Calculations on ordered Li2Hf0.75Ti0.25N2 in No. 6 with DFT (r2SCAN) yield a bulk elastic modulus of 130 GPa.

With DFT (r2SCAN), we obtain for SrThPt4 in No. 216 a ΔEf of -1.03 eV/atom.

With DFT (r2SCAN), we obtain for Ti13Nb3As12 in No. 146 a volume of 16.3 Å³/atom.

Calculations on VGeSi in No. 153 with DFT (r2SCAN) (remark: the magnetic order is undecided) yield a net spin moment of 0.10 μB/atom.

With r²SCAN+rVV10, we obtain for KAc3Te4 in No. 194 a volume of 39.0 Å³/atom.

With DFT (r2SCAN), we obtain for Sr2Mn2O5 in No. 55 a net spin moment of 0.00 μB/atom.

Calculations on Cu3TaSe2S2 in No. 31 with DFT (r2SCAN) yield a volume of 20.2 Å³/atom.

Calculations on Sr4SiSe2 in No. 122 with DFT (r2SCAN) yield a ΔEf of -1.48 eV/atom.

With DFT (PBEsol), we obtain for WB2 in R-3m a volume of 9.2 Å³/atom. Measurements on WB2 (P6/mmm) find a volume of 8.03 Å³/atom (diffraction).

Calculations on Mg3MnNi5 in No. 164 with DFT (r2SCAN) yield a bulk elastic modulus of 122 GPa.

Calculations on Mg9Ni4Cu5Sb9 in No. 119 with r²SCAN+rVV10 yield a bulk elastic modulus of 86 GPa.

With r²SCAN+U, we obtain for Ca7Cu8NiO16 in No. 38 a ΔEf of -1.88 eV/atom.

Calculations on Sc2Ti2Cu2C3 in No. 164 with DFT (r2SCAN) yield a volume of 12.8 Å³/atom.

Calculations on LiScO2 (lithium scandate) in No. 166 with G₀W₀@r²SCAN yield a lowest direct QP gap from one-shot GW starting from r2SCAN of 7.50 eV and a difference between the direct and fundamental band gaps (G0W0 from r2SCAN) of 0.87 eV.

With r²SCAN+rVV10, we obtain for MgFeRu3Os2Al2Si7 in No. 2 a ΔEf of -0.54 eV/atom.

With r²SCAN+rVV10, we obtain for InGaS3 in No. 159 a net spin moment of 0.00 μB/atom.